Simulation summary

* cubic VAlSr2O6 (Fm-3m, no. 225): DFT-PBEsol long-wavelength refractive index (mean over directions) 2.512, birefringence (extraordinary less ordinary index) 0.000
* V2Ga3 (C2/m): DFT (LDA) (remark: doubtful: it includes the strain energy of another functional's geometry) formation energy -0.19 eV per atom
* In2TeSe (P1): PBEsol+D3(BJ) (remark: doubtful: it relaxed to a cell whose proportions differ from the given one's by over 8%) volume 26.9 Å³ per atom
* triclinic InAl3Sc4O12 (P-1, no. 2): DFT-PBEsol hole mass (harmonic mean over directions) 1.850 m_e, shear modulus (Hill average) 96.56 GPa, Young's modulus (Hill average) 249.3 GPa, highest zone-centre vibration of the computed cell 706.3 cm⁻¹, Poisson's ratio (Hill average) 0.291, longitudinal speed of sound in a polycrystal 8.309 km/s
* triclinic SO2 (P1, no. 1), at 2 GPa: r²SCAN+D3(BJ)-ATM volume 15.4 Å³ per atom; vs experimental value: SO2 (Aea2) at ambient pressure: volume = 18.45 Å³/atom (143 K, diffraction)
* orthorhombic InCaCl3 (Cmcm, no. 63): DD-PBE0 calculated band gap 5.15 eV
* monoclinic AuMgF4 (P2_1/c, no. 14): DFT-PBEsol lowest optical phonon at the zone centre (negative if imaginary) -64.01 cm⁻¹
* BeO (P42/mnm), +1% biaxial strain in the (110) plane: Tersoff (force field) energy relative to the unstrained cell 2.135 meV/atom, mean in-plane stress, positive in tension 3.931 GPa
* monoclinic GaIn2ScN4 (C2/m, no. 12), +3% biaxial (010) strain at constant perpendicular cell length: PET-MAD-S 1.6 (machine-learned potential) energy relative to the unstrained cell 27.61 meV/atom, mean in-plane stress, positive in tension 11.86 GPa
* Mg2PtCu (Cmmm), on the lattice of Mg2PtPd: DFT (r2SCAN) mean distance to the nearest neighbour 2.732 Å, mean distance from the Cu site to its 12 nearest neighbours 2.825 Å
* rhombohedral NbS2 (R-3m, no. 166), (0001) biaxial strain, ε = -1.5%: rVV10 (remark: without LO-TO splitting) highest zone-center phonon 387 cm⁻¹; vs experimental value: unstrained NbS2 (3-layer polytype, R3m): highest zone-centre phonon = 450 cm⁻¹ (Raman spectroscopy)
* trigonal Ga2PtRh3 (P-3m1, no. 164): DFT-PBEsol lowest optical phonon at the zone centre (negative if imaginary) 105.0 cm⁻¹
* cubic AlIrOsHf (F-43m, no. 216): DFT-PBEsol lowest optical phonon at the zone centre (negative if imaginary) 175.1 cm⁻¹, mean lattice thermal conductivity at 300 K 23.60 W/(m K), mean lattice thermal conductivity at 300 K with a single isotope of each element 24.07 W/(m K)
* monoclinic MgBaB2O5 (C2, no. 5): HSE06+BSE binding energy of the lowest direct exciton 0.889 eV, energy of the lowest bright exciton 5.615 eV, refractive index at 589 nm with excitons 1.753
* monoclinic Ga2S2Te (Cc, no. 9), uniaxial strain ∥ [100]: +3%: DFT-PBEsol lowest optical phonon at the zone centre (negative if imaginary) 49.84 cm⁻¹
* rhombohedral AlYLu2O6 (R-3, no. 148): DFT-PBEsol elastic Debye temperature 449.1 K